According to DFT (r2SCAN), AgCuIn$_{2}$Te$_{4}$ (I$\bar{4}$) has a lattice constant a of 6.353 Å, a c-axis lattice parameter of 12.73 Å, a D$_{calc}$ of 5.890 g cm⁻³ and a mean nearest-neighbor separation of 2.674 Å.
At the DFT (PBEsol) level, Co2NiCu (P21/m) (-3% uniaxial strain along [100]) shows a lattice constant a of 4.161 Å, a b lattice parameter of 2.497 Å, a c-axis lattice parameter of 8.234 Å, a D$_{calc}$ of 9.499 g cm⁻³, a mean nearest-neighbor separation of 2.406 Å and a minimum first-shell distance around Co of 2.389 Å.
At the hybrid DFT (HSE06) level, Nb$_{2}$CoIrSi$_{2}$ (P$\bar{4}$m2) shows a lattice constant a of 4.042 Å, a c-axis lattice parameter of 11.55 Å, a D$_{calc}$ of 8.674 g cm⁻³ and a mean nearest-neighbor separation of 2.464 Å.
At the DFT (PBEsol) level, AgSbTe$_{2}$ (Amm2) shows a lattice constant a of 4.225 Å, a b lattice parameter of 5.925 Å, a c-axis lattice parameter of 8.497 Å, a D$_{calc}$ of 7.570 g cm⁻³, a mean nearest-neighbor separation of 2.866 Å and a minimum Ag–neighbor distance d$_{min}$ of 2.816 Å. When AgSbTe2 (Fm-3m) is measured, the density is 7.12 g/cm³ (X-ray density).
At the DFT (r2SCAN) level, YInOSe$_{2}$ (P4/nmm) shows a lattice constant a of 3.968 Å, a c-axis lattice parameter of 13.49 Å, a D$_{calc}$ of 5.903 g cm⁻³ and a mean nearest-neighbor separation of 2.460 Å.
According to DFT (r2SCAN), W$_{2}$Mo$_{2}$NbCrC$_{6}$ (Cm) ((001) plane strained biaxially by -1.2%) has a lattice constant a of 5.750 Å, a b lattice parameter of 5.549 Å, a c-axis lattice parameter of 7.732 Å, a D$_{calc}$ of 10.64 g cm⁻³, a mean nearest-neighbor separation of 2.147 Å and a minimum first-shell distance around W of 2.161 Å.
At the DFT (PBEsol) level, Au4Cu3 (I4/mmm) shows a lattice constant a of 2.922 Å, a c-axis lattice parameter of 23.94 Å, a D$_{calc}$ of 15.90 g cm⁻³ and a mean nearest-neighbor separation of 2.587 Å.
According to rev-vdW-DF2, monoclinic VTe$_{2}$ has a lattice constant a of 14.30 Å, a b lattice parameter of 3.570 Å, a c-axis lattice parameter of 9.121 Å, a D$_{calc}$ of 7.005 g cm⁻³, a mean nearest-neighbor separation of 2.630 Å and a ∠(a, c) of the conventional cell of 110.7 deg.
According to DFT (r2SCAN), α-TiAu has a lattice constant a of 3.327 Å, a c-axis lattice parameter of 6.091 Å, a D$_{calc}$ of 12.06 g cm⁻³, a mean nearest-neighbor separation of 2.722 Å, a minimum first-shell distance around Au of 2.722 Å and a d$_{max}$ from Au to its first coordination shell of 3.327 Å. Experimentally, it has a = 3.335, c = 6.028 Å.
According to DFT (r2SCAN), ilmenite CdTiO$_{3}$ (R$\bar{3}$) (external pressure of 8 GPa) has a lattice constant a of 5.207 Å, a c-axis lattice parameter of 14.57 Å, a D$_{calc}$ of 6.063 g cm⁻³, a mean nearest-neighbor separation of 1.939 Å, a minimum first-shell distance around Cd of 2.191 Å and a d$_{max}$ from Cd to its first coordination shell of 2.379 Å. In the lab, CdTiO3 (E2_2 (ilmenite type), R-3) at ambient pressure shows a = 5.26, c = 14.94 Å. In the lab, CdTiO3 (ilmenite, R-3) at ambient pressure shows a density of 5.8 g/cm³.
At the DFT (r2SCAN) level, In$_{4}$Al$_{2}$N$_{3}$As$_{3}$ (P3m1) shows a lattice constant a of 3.775 Å, a c-axis lattice parameter of 19.12 Å, a D$_{calc}$ of 5.489 g cm⁻³ and a mean nearest-neighbor separation of 2.261 Å.
At the DFT (r2SCAN) level, AgAu$_{7}$CuSn$_{2}$ (Cm) (-0.75% uniaxial deformation along [100]) shows a lattice constant a of 14.53 Å, a b lattice parameter of 4.386 Å, a c-axis lattice parameter of 6.468 Å, a D$_{calc}$ of 14.41 g cm⁻³, a mean nearest-neighbor separation of 2.730 Å and a minimum first-shell distance around Ag of 2.799 Å.
At the DFT (PBEsol) level, Sc$_{3}$CoZn$_{2}$ (P4/mmm) shows a lattice constant a of 3.192 Å, a c-axis lattice parameter of 9.922 Å, a D$_{calc}$ of 5.332 g cm⁻³ and a mean nearest-neighbor separation of 2.770 Å.
According to HSE06+D3, Kr (P6$_{3}$/mmc) (external pressure of 8 GPa) has a lattice constant a of 3.450 Å, a c-axis lattice parameter of 5.634 Å, a D$_{calc}$ of 4.793 g cm⁻³, a mean nearest-neighbor separation of 3.450 Å, a minimum first-shell distance around Kr of 3.450 Å and a d$_{max}$ from Kr to its first coordination shell of 3.450 Å. Experiment gives Kr (P63/mmc) a = 4 Å (film, 26 K). Experiment gives Kr (fcc, Fm-3m) at ambient pressure a density of 3.09 g/cm³.
At the DFT (PBEsol) level, Co$_{5}$Al$_{4}$Si (P4/mmm) shows a lattice constant a of 2.804 Å, a c-axis lattice parameter of 14.11 Å, a D$_{calc}$ of 6.450 g cm⁻³ and a mean nearest-neighbor separation of 2.414 Å.
According to DFT (r2SCAN), Sn9Si7 (P3m1) (-0.75% biaxial strain in the (0001) plane) has a lattice constant a of 4.243 Å, a c-axis lattice parameter of 28.48 Å, a D$_{calc}$ of 4.730 g cm⁻³, a mean nearest-neighbor separation of 2.574 Å, a minimum first-shell distance around Si of 2.348 Å and a d$_{max}$ from Si to its first coordination shell of 2.632 Å.
According to DFT (r2SCAN), ZrTiIr (Imma) (+0.5% biaxial strain in the (001) plane) has a lattice constant a of 5.406 Å, a b lattice parameter of 5.541 Å, a c-axis lattice parameter of 7.057 Å, a D$_{calc}$ of 10.41 g cm⁻³, a mean nearest-neighbor separation of 2.725 Å and a minimum first-shell distance around Ir of 2.619 Å.
According to DFT (r2SCAN), LiAgAl2Sn2Se8 (Imm2) (+0.5% uniaxial strain along [001]) has a lattice constant a of 7.632 Å, a b lattice parameter of 7.897 Å, a c-axis lattice parameter of 11.00 Å, a D$_{calc}$ of 5.200 g cm⁻³, a mean nearest-neighbor separation of 2.580 Å and a minimum first-shell distance around Ag of 2.553 Å.
At the DFT (r2SCAN) level, CoSn (C2/m) shows a lattice constant a of 12.42 Å, a b lattice parameter of 4.070 Å, a c-axis lattice parameter of 5.179 Å, a D$_{calc}$ of 9.165 g cm⁻³, a mean nearest-neighbor separation of 2.544 Å and a ∠(a, c) of the conventional cell of 100.5 deg.
At the DFT (r2SCAN) level, Fe$_{2}$PtAl$_{3}$ (P4/mmm) shows a lattice constant a of 2.912 Å, a c-axis lattice parameter of 8.726 Å, a D$_{calc}$ of 8.698 g cm⁻³, a mean nearest-neighbor separation of 2.476 Å, a minimum first-shell distance around Al of 2.428 Å and a d$_{max}$ from Al to its first coordination shell of 2.912 Å.
At the DFT (PBEsol) level, Pt$_{3}$Mn$_{4}$ (R3) (external pressure of 15 GPa) (remark: not the ground state; doubtful: the cells may be in different spin or electronic states, so their differences needn't come from the stated change) shows a lattice constant a of 6.779 Å, a c-axis lattice parameter of 6.305 Å, a D$_{calc}$ of 15.98 g cm⁻³, a mean nearest-neighbor separation of 2.437 Å, a minimum first-shell distance around Pt of 2.499 Å and a d$_{max}$ from Pt to its first coordination shell of 2.720 Å.
At the hybrid DFT (HSE06) level, LiLa$_{2}$FeO$_{6}$ (R$\bar{3}$) (-0.75% uniaxial deformation along [0001]) (remark: not the ground state) shows a lattice constant a of 5.460 Å, a c-axis lattice parameter of 12.96 Å, a D$_{calc}$ of 6.503 g cm⁻³, a mean nearest-neighbor separation of 1.974 Å, a minimum first-shell distance around O of 1.831 Å and a d$_{max}$ from O to its first coordination shell of 2.034 Å.
According to DFT (r2SCAN), InGaB$_{2}$As$_{4}$ (Cm) (external pressure of 5 GPa) has a lattice constant a of 12.16 Å, a b lattice parameter of 3.647 Å, a c-axis lattice parameter of 6.594 Å, a D$_{calc}$ of 5.814 g cm⁻³, a mean nearest-neighbor separation of 2.171 Å and a minimum first-shell distance around Ga of 2.386 Å.
According to hybrid DFT (HSE06), SrLaAgSe$_{3}$ (C2/m) ((010) plane strained biaxially by +0.75%) has a lattice constant a of 18.96 Å, a b lattice parameter of 4.228 Å, a c-axis lattice parameter of 8.785 Å, a D$_{calc}$ of 5.556 g cm⁻³, a mean nearest-neighbor separation of 2.894 Å and a minimum first-shell distance around Ag of 2.700 Å.
At the HSE06+D3 level, C$_{7}$H$_{7}$IN$_{2}$Te (P$\bar{1}$) (external pressure of 2 GPa) shows a lattice constant a of 5.657 Å, a b lattice parameter of 9.117 Å, a c-axis lattice parameter of 8.783 Å, a D$_{calc}$ of 2.853 g cm⁻³, a mean nearest-neighbor separation of 1.221 Å and a first-shell ⟨d⟩ at the Te site of 2.081 Å.
At the DFT (r2SCAN) level, Pb$_{2}$BiTaO$_{6}$ (P4/mmm) (external pressure of 6 GPa) shows a lattice constant a of 4.176 Å, a c-axis lattice parameter of 8.383 Å, a D$_{calc}$ of 10.23 g cm⁻³, a mean nearest-neighbor separation of 2.207 Å, a minimum first-shell distance around Bi of 2.088 Å and a d$_{max}$ from Bi to its first coordination shell of 2.272 Å.
According to hybrid DFT (HSE06), NaBaCoH6 (F-43m) has a lattice constant a of 7.562 Å, a D$_{calc}$ of 3.461 g cm⁻³ and a mean nearest-neighbor separation of 1.803 Å.
According to DFT (r2SCAN), paramontroseite VO$_{2}$ (-2% uniaxial deformation along [001]) has a lattice constant a of 9.389 Å, a b lattice parameter of 2.841 Å, a c-axis lattice parameter of 4.711 Å, a D$_{calc}$ of 4.384 g cm⁻³, a mean nearest-neighbor separation of 1.844 Å and a minimum first-shell distance around O of 1.833 Å. Experiment gives VO2 (Pnma) a = 9.446 Å (quoted from Muller and Joubert, on the paper's own axes). Experiment gives unstrained VO2 (paramontroseite, orthorhombic, Pnma) a density of 4 g/cm³.
At the DFT (r2SCAN) level, InAl$_{2}$Ga$_{2}$P$_{3}$As$_{2}$ (Cm) shows a lattice constant a of 20.69 Å, a b lattice parameter of 3.979 Å, a c-axis lattice parameter of 5.638 Å, a D$_{calc}$ of 4.098 g cm⁻³, a mean nearest-neighbor separation of 2.396 Å and a ∠(a, c) of the conventional cell of 105.8 deg.
At the DFT (PBEsol) level, HfZrO$_{2}$Se$_{2}$ (Pmm2) (external pressure of 2.5 GPa) shows a lattice constant a of 3.905 Å, a b lattice parameter of 3.915 Å, a c-axis lattice parameter of 7.487 Å, a D$_{calc}$ of 6.668 g cm⁻³, a mean nearest-neighbor separation of 2.204 Å and a minimum first-shell distance around Se of 2.663 Å.
At the r2SCAN+D3(BJ) level, TaW$_{2}$S$_{6}$ (Cm) shows a lattice constant a of 12.27 Å, a b lattice parameter of 3.230 Å, a c-axis lattice parameter of 9.616 Å, a D$_{calc}$ of 7.477 g cm⁻³, a mean nearest-neighbor separation of 2.411 Å and a ∠(a, c) of the conventional cell of 120.3 deg.
According to DFT (r2SCAN), Ba$_{2}$SrLu$_{4}$O$_{9}$ (R32) (external pressure of 15 GPa) has a lattice constant a of 5.785 Å, a c-axis lattice parameter of 23.94 Å, a D$_{calc}$ of 8.662 g cm⁻³, a mean nearest-neighbor separation of 2.188 Å, a minimum first-shell distance around Ba of 2.630 Å and a d$_{max}$ from Ba to its first coordination shell of 2.735 Å.